Calculated properties

compound & symmetry & case & functional & remark & result & lab value \\
\hline
chalcopyrite ZnGeP$_2$ (110) surface & I-42d, #122 & 7.8 Å thick film & DFT-LDA & - & surface energy 1.0 J/m2 & - \\
CoFe & Pm-3m, #221 & - & r²SCAN & - & net moment 2.4 μB/atom & saturation moment per atom = 2.4 μB (nearly complete atomic order) \\
TaV$_2$Nb$_3$C$_6$ & C2/m, #12 & - & PET-OMAD-S (machine-learned potential) & - & shear modulus (Hill average) 156.2 GPa; Young's modulus (Hill average) 394.6 GPa; highest zone-centre vibration of the computed cell 733.7 cm⁻¹; energy of mixing from TaNbC2 and VNbC2 in the C2/m structure 9.192 meV/atom; Poisson's ratio (Hill average) 0.263; longitudinal speed of sound in a polycrystal 7.563 km/s & - \\
Cd$_2$MgZnS$_3$Te & Pm, #6 & point defect Tl$_{Cd}$ (next to 3 S and 1 Te), on 1 of 8 sublattice sites & GGA-PBEsol & doubtful: the moment doesn't fit the electron count, so bands are partly filled on this k-mesh & net spin moment of the cell 0.884 μB; largest spin moment on one atom 0.136 μB & - \\
HfNbAlC & P-3m1 & B substituting for C (next to 6 Nb), 1 in 8 & GGA-PBE & - & substitution energy 0.3 eV & - \\
Li$_2$CdSnGe$_2$ (11-20) surface & R3m, #160 & 4.5 Å thick film & GGA-PBEsol & - & ionization energy 3.8 eV & - \\
L10 AuCu & - & - & GGA-PBE & - & lattice constant a 2.832 Å; lattice constant c 3.740 Å; density 14.42 g/cm³; mean distance to the nearest neighbour 2.740 Å; shortest distance between two atoms 2.740 Å & a = 2.8, c = 3.67 Å (diffraction); AuCu (tetra-auricupride, P4/mmm): density = 15.03 g/cm³ \\
ordered W$_{0.375}$Mo$_{0.625}$N & Cm, #8 & point defect Mn$_{W}$ (site 1 of 3), on 1 of 6 sublattice sites & r²SCAN & doubtful: it includes the strain energy of another functional's geometry & substitution energy 0.4 eV & - \\